A15 V₃Sb(211) surface / DFT (PBEsol) / specific surface energy 2.30 J m⁻²
Ru3Sb (space group P63/mmc), (10-10) surface / DFT (r2SCAN) / E_vac − E_F 4.47 eV
Pd₃Al₅ (space group R3̄m) / DFT (r2SCAN) / net spin moment 0.00 μB per atom
Sr(NO₃)₂ (space group P2₁/c) / r2SCAN+rVV10 / crystal density 2.96 g/cm³ / decomposition energy ΔE_d (compound minus competing phases) 36 meV/atom / crystal binding energy relative to isolated atoms 4.38 eV/atom; vs experimental value: Sr(NO3)2 (Pa-3): density = 2.986 g/cm³ (single crystal, 293 K)
LaBi2O4Cl (space group P4/mmm) / hybrid DFT (HSE06) / calculated E_g^dir 2.76 eV; vs experimental value: LaBi2O4Cl (P21/c): band gap = 2.79 eV (powder, optical absorption edge)
TiAs (space group P63/mmc), (10-12) surface / DFT (r2SCAN) / specific surface energy 1.37 J m⁻²
NaCa3Si8 (space group R-3m), (04-45) surface / DFT (r2SCAN) (remark: on (04−45), O next to Ca, H to Ca and Si) / H₂O dissociation TS energy (r2SCAN) -0.69 eV / r2SCAN final-state (FS) energy of H₂O split into neighbouring adsorbates -1.59 eV
Li31MnPO7Cl16 (space group P4mm) / hybrid DFT (HSE06) / calculated electronic band gap 3.66 eV
1T-TiTe₂ (space group P3̄m1) / r2SCAN+rVV10 / crystal density 6.14 g/cm³ / decomposition energy ΔE_d (compound minus competing phases) -35 meV/atom / crystal binding energy relative to isolated atoms 4.14 eV/atom / density of states at the Fermi energy 0.42 per eV per atom; vs experimental value: density = 6.34 g/cm³ (hexagonal), cohesive energy = 3.84 eV per atom (heats of formation)
Hf₅C₄N (space group R3̄m) / DFT (r2SCAN) / shear modulus 200 GPa / elastic modulus (E) 474 GPa
CsNaLu₂Te₄ (space group P6₃/mmc) / DD-RSH-CAM / calculated fundamental gap at the DD-RSH-CAM level 2.26 eV
Ba₂Pt₂Al (space group C2/c) / DFT (r2SCAN) / V/N 26.2 Å³ per atom
Y₂AlN (space group Cmcm), He interstitial defect (Heᵢ) / DFT (r2SCAN) (remark: in a cell of 16 atoms) / He binding energy (one added atom) -1.58 eV / relaxation volume of one He interstitial 3.5 Å³
Mn₁₆Ni₄₇B (space group I4/mmm) / DFT (r2SCAN) / shear modulus 95 GPa / elastic modulus (E) 244 GPa
Pb₂Mn₃O₈ (space group C2/m) / r2SCAN+U / largest atom-resolved magnetic moment 2.64 μ_B / μ_0M_s 0.60 T / energetic preference for ferromagnetism over the lowest-lying alternative ordering 1 meV per magnetic atom
Re₃Co (space group P6₃/mmc) / DFT (r2SCAN) / largest atom-resolved magnetic moment 0.83 μ_B / μ_0M_s 0.14 T / abs(P(E_F)) 41 % / energetic preference for ferromagnetism over the lowest-lying alternative ordering 11 meV per magnetic atom